Computed values

We ran PBE+D3(BJ) on YOBiS2 in P4/nmm and found that its mass density is 5.964 g/cm^3, its average nearest-neighbour interatomic distance is 2.463 Å, its lattice parameter a is 3.895 Å, its lattice parameter c is 13.87 Å and its avg. NN distance at the Y site (4 neighbors) is 2.246 Å.
When sudburyite (palladium monoantimonide) in P63/mmc is calculated with PET-OMAD-S (machine-learned potential), the mean atomic volume is 20 Å3/atom. Measurements on it find a volume of 20.10 Å³/atom (diffraction).
We ran DFT-PBEsol on tetragonal ordered In0.25Ga0.75N in P-4m2 (under biaxial strain of -1.2% in the (001) plane) and found that its calculated smallest direct gap is 0.871 eV. Experiment gives In0.25Ga0.75N (alloy, wurtzite, P63mc) a band gap of 2.71 eV (film, spectroscopic ellipsometry).
We ran DFT (LDA) on trigonal ordered NbMo0.5W0.5Fe4 in P3m1 and found that its DOS near E_F (about ±0.4 eV) is 1.399 states/eV per atom, its spin polarisation of the electronic states near the Fermi level is 2.64 % and its largest local magnetic moment (spin contribution) is 0.562 Bohr magnetons.
When NbRu3O8 in Cmmm is calculated with GFN1-xTB (tight binding) (remark: without LO-TO splitting), the highest-frequency Γ mode without LO–TO splitting is 618 cm^-1.
We ran PET-OMAD-S+D3(BJ) (machine-learned potential) on BaSrTi2O6 in Amm2 (+3% biaxial strain in the (001) plane, other dimensions held) and found that its energy relative to the unstrained structure is 25.19 meV/atom and its mean biaxial stress (tension positive) is 10.36 GPa.
We ran bond-order (force field) on cubic zinc telluride (ZnTe) in F-43m (+1% (001) biaxial strain, out-of-plane dimension fixed) and found that its energy relative to the unstrained structure is 2.024 meV/atom and its mean biaxial stress (tension positive) is 1.158 GPa.
We ran DFT-PBE on defect chalcopyrite cadmium selenogallate in I-4 and found that its lowest optical phonon frequency at Γ (imaginary shown as negative) is 62.53 cm^-1, its ⟨ε_∞⟩ is 7.441 and its static refractive index n(0) averaged over directions is 2.728. Experiment gives CdGa2Se4 (I-4) an electronic permittivity of 6.7 (in the basal plane).
When PbZrO3 in P4mm is calculated with DFT (LDA), the lowest optical phonon frequency at Γ (imaginary shown as negative) is -72.04 cm^-1.
When Hf2Ti2TaN5 in Imm2 is calculated with DFT (LDA) (remark: doubtful: it includes the strain energy of another functional's geometry), the formation energy is -2.0 eV per atom.
When BaSrSnZrO6 in Pmmm is calculated with DFT (LDA) (remark: doubtful), the directionally averaged hole effective mass (harmonic mean) is 1.116 m_e.
We ran DFT-PBEsol on orthorhombic ordered Ta0.5Nb0.5As0.5P0.5 in Imm2 (under biaxial strain of +1.6% in the (001) plane) and found that its DOS near E_F (about ±0.2 eV) is 0.185 states/eV per atom.